According to DFT (PBEsol), Al₂PSb in P3m1 (remark: without LO-TO splitting) has a maximum zone-center phonon frequency (no LO-TO splitting) of 412 cm⁻¹.
At the PBE+U level, 3R-copper indium oxide shows a mean atomic volume of 14.4 Å3/atom. When it is measured, the volume is 13.60 Å³/atom (diffraction).
At the DFT-LDA level, Hf₄CN₂ in I4/mmm shows an average DOS within approximately ±0.2 eV of the Fermi level of 0.459 states/eV per atom.
According to DFT (r2SCAN), NaCl-type calcium monotelluride (pressurized to 1.5 GPa) has a computed minimum direct band gap of 3.026 eV.
According to PBE0@PBE, zinc-blende ZnS in F4̄3m (pressurized to 1.5 GPa) has a computed bandgap of 4.24 eV. In the lab, ZnS (zinc blende, F-43m) at ambient pressure shows a band gap of 3.68 eV (direct, bulk).
At the DFT (PBEsol) level, RbBiS2 in R-3m shows a lowest zone-centre optic mode frequency (negative when imaginary) of 53.57 cm⁻¹, an average lattice thermal conductivity at 300 K of 1.841 W m⁻¹ K⁻¹, a κ_lat ⊥ c at 300 K of 2.015 W m⁻¹ K⁻¹ and a mean κ_lat of the monoisotopic crystal at T = 300 K of 1.844 W m⁻¹ K⁻¹.
According to DFT (PBEsol), NbRuRhCu in P4mm has a lowest zone-centre optic mode frequency (negative when imaginary) of 127.3 cm⁻¹.
According to DFT (r2SCAN), hexagonal tungsten monocarbide in P6̄m2 (ε_biax = +3% in the (0001) plane, all other strains zero) has an average DOS within approximately ±0.2 eV of the Fermi level of 0.148 states/eV per atom, a ħω_p (directional average) of 3.049 eV, a bare in-plane plasma frequency ω_p,ab of 3.244 eV, an intraband plasma energy for polarisation parallel to the c axis of 2.617 eV, a product of resistivity and electron mean free path, averaged over directions of 28.14 10⁻¹⁶ Ω m² and a (ρλ)_ab of 24.73 10⁻¹⁶ Ω m².
At the DFT (PBEsol) level, GaAlN2 in P4/mmm (-1.5% uniaxial strain along [110]) shows a mean atomic volume of 8.8 Å3/atom.
According to DFT (r2SCAN), Pt₇Cu in Fm3̄m (remark: doubtful) has a λ_e-ph of 0.475.
At the DFT (r2SCAN) level, TiMoN in I4̄m2 shows an average DOS within approximately ±0.2 eV of the Fermi level of 0.463 states/eV per atom.
According to DFT (PBEsol), NiB in Cmcm (-1.2% biaxial strain in the (100) plane) has a resistivity ρ at 300 K of 9.5 μΩ-cm. As measured, unstrained NiB (Cmcm) has a resistivity of 50 μΩ cm (298 K).